KNaTeO3 [P-3]
functional: HSE06
formation energy per atom: -1.46 eV per atom

Zn2GeSiP4 [I-4, #82]
functional: G0W0 from r2SCAN, with spin-orbit coupling where it matters, at 300 K
electron DOS effective mass (G0W0): 0.97 m_0

TiCoO3 [R-3, #148]
functional: r²SCAN
max. atomic moment: 2.52 μB
Js: 0.00 T
magnetic energy difference ΔE = E_other − EFM (lowest-energy other order): -5 meV per magnetic atom
observed: ordered moment = 3.08 μB (for Co, at 1.5 K, by neutron diffraction, on a powder)

IrMnCl6 [Fm-3m, #225]
functional: HSE06
theoretical band gap: 0.00 eV

Zn3Ta3N [Fd-3m, #227], (100) face
functional: r²SCAN
surface formation energy: 2.54 J/m2

ZrSnTe4 [Cmc21]
functional: r2SCAN's bands fitted to HSE06's (with spin-orbit coupling)
bandgap of the input band structure (HSE06 with SOC): 0.62 eV

MgGaAlS4 [I-4]
functional: r2SCAN+rVV10
formation energy per atom: -1.23 eV per atom

Mg2NbN3 [P21/c], temperature: 300
functional: r²SCAN
isotropic average of the lattice thermal conductivity tensor at room temperature without isotopic disorder (phonon Boltzmann equation, r2SCAN meta-GGA): 5.65 W/m-K
four-phonon (4ph) share of scattering among the phonons responsible for heat transport at room temperature from the Peierls–Boltzmann equation in r2SCAN: 8.1 %
phonon MFP at 50% of cumulative κL at room temperature from the Boltzmann transport equation with r2SCAN: 49.8 nm

PbSbO2Cl [I4mm]
functional: HSE06+D3
formation energy per atom: -1.29 eV per atom

SrBa2TeO6 [C2/m, #12]
functional: Meep, on r2SCAN with the gap of HSE06
extinction ratio of the wire grid at 193 nm: 5.2 dB
193 nm transmittance as a wire-grid polarizer: 70 %

Au3Sr2As [Imm2, #44]
functional: r2SCAN+rVV10, for the best-conducting or the mean polarisation
remark: above a zero of ε1 at 1.19 eV that is too damped to count
first plasmon energy Ep (best-conducting or mean polarisation): 11.72 eV

GaMg2CuSe4 [I-42m, #121]
functional: r²SCAN
formation energy per atom: -0.99 eV per atom

ilmenite-type TiNiO3
functional: Boltzmann equation in r2SCAN
remark: without scattering by spins
r2SCAN Boltzmann-transport lattice thermal conductivity anisotropy (highest/lowest direction) at room temperature: 1.06
lowest directional κL at room temperature (r2SCAN, phonon BTE): 11.08 W/m-K
avg. lattice thermal conductivity (LTC) at room temperature with the r2SCAN meta-GGA: 11.31 W/m-K

In3Sc2 [P4/m, #83]
functional: PBEsol
net magnetic moment μ: 0.00 μB per atom

Mg2TeSe [R3m]
functional: HSE06
theoretical band gap: 2.61 eV

MoBi2O6 [Cmce, #64]
functional: r²SCAN
ρ: 8.41 g cm⁻³
formation energy ΔEcp relative to the most competing phases: 57 meV per atom
E_coh per atom: 4.69 eV per atom
observed: MoBi2O6 (γ, koechlinite, Pca21): density = 8.26 g/cm³ (pycnometry)